- V2IrC, (11-20) film, about 7 Å thick (on the ordered crystal's own axes), with Ru for the outermost Ir: DFT-r2SCAN computed E_g 0.00 eV
- Ge₄SSe₃ (P2₁/m), 2D sheet, 3L: DFT (LDA) computed E_g 1.03 eV; vs experimental value: GeS0.25Se0.75 (alloy, Pnma): band gap 1.27 eV (nanostructure, diffuse reflectance)
- (101̄0) Cu₂RhMg₃ surface (P3̄m1), film thickness 3.8 Å: DFT-HSE06 computed E_g 0.00 eV
- Sc₂S₃ (scandium(III) sulfide) (Fddd), (001) surface plane, film thickness 21.8 Å: DFT-HSE06 computed E_g 2.14 eV; vs experimental value: bulk Sc2S3 (Fddd): band gap 2.8 eV
- (0001) Co₃Ti surface (P6₃/mmc), film thickness 14.4 Å: DFT-PBEsol computed E_g 0.00 eV
- (112̄0) AgTi₃Te₆ surface (R3̄), film thickness 6.6 Å: N12 computed E_g 0.00 eV
- La3Ni2IrZn3 (P-6): LAK computed E_g 0.00 eV
- (010) InMoO₄ surface (Cmmm), film thickness 10.2 Å: DFT-HSE06 (remark: doubtful: the run may have ended in a false, metastable or unconverged electronic or spin state) computed E_g 0.00 eV
- (101̄0) Ga₂Ni₃Mn surface (P3̄m1), film thickness 3.5 Å: DFT-HSE06 computed E_g 0.00 eV
- RbLiZnO2 (I-4m2), (100) surface, 5.2 Å film: DFT-PBEsol computed E_g 1.05 eV
- V₂Ti, slab cut parallel to the (101̄0) plane, t ≈ 13 Å, outermost V atoms replaced with Zn: DFT-PBEsol computed E_g 0.00 eV
- NbGeTe₄ (Cmc2₁), 2D sheet, 1 monolayer: rVV10 computed E_g 0.00 eV